Calculated properties

SnPbGe2 (tin lead germanide) (P-4m2) was studied in PBEsol, where its volume per atom equals 30 Å^3/atom.
Within PBE+U, Ca2Ni2SiO7 (P-421m) is found to have a volume per atom of 13 Å^3/atom.
Within rVV10, GeBiSbTe4 (R-3m) (at 4 GPa) is found to have a volume per atom of 31 Å^3/atom.
NbWTi2O8 (niobium tungsten titanium oxide) (Pm) (-0.5% isotropic strain within the (001) plane) was studied in LDA, where its volume per atom equals 11 Å^3/atom.
As measured, TiMn2 (P63/mmc) has a volume of 13.38 Å³/atom (diffraction). Within r²SCAN, TiMn2 Laves phase is found to have a volume per atom of 12 Å^3/atom.
CdHgZn3S5 (R3m) (+1.6% biaxial strain in the (0001) plane) was studied in PET-OMat-S (machine-learned potential), where its volume per atom equals 23 Å^3/atom.
In5Ga3Te8 (C2) (+0.8% biaxial strain in the (100) plane) was studied in PBEsol, where its volume per atom equals 30 Å^3/atom.
When unstrained Cs2PtC2 (P-3m1) is measured, the volume is 28.71 Å³/atom (diffraction). Cs2PtC2 (P-3m1) (-2.25% biaxial strain in the (10-10) plane) was studied in PBE, where its volume per atom equals 29 Å^3/atom.
Within PBEsol, ordered Ta0.5Nb0.5B (Amm2) is found to have a volume per atom of 11 Å^3/atom.
CrB-type YGe was studied in r²SCAN, where its volume per atom equals 23 Å^3/atom.
Within r2SCAN+rVV10, AlB5N4As2 (P3m1) is found to have a volume per atom of 11 Å^3/atom.
Cs2Ag4Cl4IBr (Pm) (-1.6% uniaxial strain along [001]) was studied in PBEsol, where its volume per atom equals 31 Å^3/atom.
Within PBEsol, LiAlCo4Se8 (lithium aluminum cobalt selenide) (F-43m) is found to have a volume per atom of 18 Å^3/atom.
Within PET-OMat-S (machine-learned potential), the Zr-Ru-Bi compound ZrRuBi (P-62m) (at a pressure of 4 GPa) is found to have a volume per atom of 20 Å^3/atom.
Within LDA, ordered InGa0.5Al0.5O3 (Cm) is found to have a volume per atom of 11 Å^3/atom.
Within PET-OMat-S (machine-learned potential), the Mg-Pb compound MgPb (P63/mmc) is found to have a volume per atom of 28 Å^3/atom.
YbSnWO6 (P4mm) was studied in PBEsol, where its volume per atom equals 13 Å^3/atom.
Ga4As3N (P-43m) was studied in RPBE+D3, where its volume per atom equals 20 Å^3/atom.
the Li-Y-Cu compound LiYCu4 (F-43m) (-1.5% axial strain in the [110] direction) was studied in LDA, where its volume per atom equals 14 Å^3/atom.
ordered Hf0.25Zr0.25Ti0.5O2 (P2) was studied in MACE-MPA-0 (machine-learned potential), where its volume per atom equals 13 Å^3/atom.
Within PBEsol, Li4Fe3NiO8 (lithium iron nickel oxide) (R-3m) (-3.6% isotropic strain within the (0001) plane) is found to have a volume per atom of 8 Å^3/atom.
Within PBE, GaLu3O6 (gallium lutetium oxide) (R3) is found to have a volume per atom of 13 Å^3/atom.
Within LDA, PtCoSi2 (Pmc21) is found to have a volume per atom of 13 Å^3/atom.
Within rigid-ion Morse (force field), ordered Mg0.75Zn0.25O (Pm-3m) is found to have a volume per atom of 9 Å^3/atom.